Rh6LaGe3Si in P-6m2 by DFT-r2SCAN => ε′(633 nm) 1.4, imaginary permittivity ε″ at 633 nm 24
In5Y6Li in Cmmm by DFT-r2SCAN => absorption cross section per unit volume of a small sphere in water from 400 to 700 nm 16 μm²/μm³, absorption cross section per unit volume of a small sphere in water from 700 to 1350 nm 3.7 μm²/μm³
kutnahorite (CaMnC2O6) by r2SCAN+U => ⟨q_Bader⟩(Ca) 1.67 e, ⟨q_Bader⟩(Mn) 1.62 e, ⟨q_Bader⟩(C) 2.37 e, ⟨q_Bader⟩(O) -1.34 e
Np3Hg2CsCl12 in C2/m by r2SCAN+U => mean Bader atomic volume of cesium 34.8 Å³, mean Bader atomic volume of mercury 40.9 Å³, mean Bader atomic volume of neptunium 20.1 Å³, mean Bader atomic volume of chlorine 34.4 Å³
Y4CSeS2 in P2/m by DFT-r2SCAN => mean Bader atomic volume of yttrium 15.0 Å³, mean Bader atomic volume of carbon 22.2 Å³, mean Bader atomic volume of selenium 28.9 Å³, mean Bader atomic volume of sulfur 27.8 Å³
SrAsP2 in C2/m by DFT-r2SCAN => mean atomic volume 23 Å3/atom
CmIr3P in I4mm by DFT-r2SCAN => interband ε_2 at 3 eV 17, interband ε_2 at 5 eV 8.4
AlNi6Ge in P4/mmm by DFT-r2SCAN => reflectance at a wavelength of 450 nm 61 %, reflectance at a wavelength of 550 nm 67 %, reflectance at a wavelength of 633 nm 69 %, reflectance at a wavelength of 650 nm 69 %
bismuth nickelate in R-3 by r2SCAN+U => N_6s(E_F) of Bi in states/(eV·Bi atom) 0.27, N_6p(E_F) of Bi in states/(eV·Bi atom) 0.005, N_3d(E_F) of Ni in states/(eV·Ni atom) 0.14, N_2p(E_F) of O in states/(eV·O atom) 0.29
C6H8N4S in C2/c by r2SCAN+rVV10 => mean Bader atomic volume of carbon 9.3 Å³, mean Bader atomic volume of hydrogen 4.7 Å³, mean Bader atomic volume of nitrogen 13.2 Å³, mean Bader atomic volume of sulfur 30.8 Å³
KSnC2O4F in P21/c by r2SCAN+rVV10 => hole density-of-states effective mass 4.6 mₑ, valence band effective density of states N_v at 300 K 2.5e+20 cm⁻³, energy separation between the two highest valence bands 0.16 eV
CrTiTaO6 in P42nm by DFT-HSE06 => size of the largest magnetic moment inside any chromium atomic sphere 2.46 Bohr magnetons
CaSr2N in Immm by r2SCAN+rVV10 => reflectance dip wavelength 600 nm, reflectivity at the dip 18 %
lanthanum phosphate in Cmcm by DFT-r2SCAN => mean atomic volume 14 Å3/atom; vs observed: LaPO4 (P21/c): volume = 12.66 Å³/atom (diffraction)
Nb3GaC2 in P63/mmc by DFT-r2SCAN => Ga-site V_zz -13.6 ×10²¹ V/m², η_Q(Ga) 0.00, magnitude of the Ga quadrupole coupling constant 56.0 MHz, frequency of the uppermost Ga NQR line 28.0 MHz, C-site V_zz -0.15 ×10²¹ V/m², η_Q(C) 0.00
Rh3Li5O8 in P-1 by DFT-r2SCAN => ⟨q_Bader⟩(Li) 0.91 e, ⟨q_Bader⟩(Rh) 1.48 e, ⟨q_Bader⟩(O) -1.12 e
Sc4AgIn in C2/m by DFT-r2SCAN => plasma frequency ω_p 3.26 eV, √⟨v_F²⟩ 4.39 ×10⁵ m/s, ρ_0 × λ 21.5 ×10⁻¹⁶ Ω m², lowest Drude plasma frequency 2.26 eV, maximum plasma frequency 4.22 eV, resistivity scaling figure of merit ρλ for the best axis 13.2 ×10⁻¹⁶ Ω m²
gold(I,III) chloride in P-1 by r2SCAN+rVV10 => effective mass of electrons at an angle of 19° to the normal of the (100) plane 0.68 mₑ, electron effective mass along a direction 18° from [001] 1.2 mₑ, effective electron mass along b* 8.6 mₑ
Ti2NpK3Te6 in C2/m by DFT-HSE06 => theoretical band gap E_g 0.9 eV
Zn6Ti in R-3m by DFT-r2SCAN => color coordinate L* 72, CIE 1976 a* coordinate 6, colour coordinate b* -9, chroma (C*_ab) 11
AuCs2F6 in I4/mmm by DFT-r2SCAN => mean atomic volume 21 Å3/atom
Pt2Mg2Sr in I4/mmm by DFT-r2SCAN => density of states at the Fermi energy including spin-orbit interaction 0.38 per eV per atom
Er2Te5O13 in P-1 by r2SCAN+rVV10 shifted to the HSE06 gap => n (λ = 589 nm, E at 41° to c) 2.12, 589 nm refractive index along an indicatrix axis inclined at 18° to b 2.14, refractive index at 589 nm for light polarized at 38° to a 2.18
Au8Nb in I4/mmm by DFT-r2SCAN => mean atomic volume 18 Å3/atom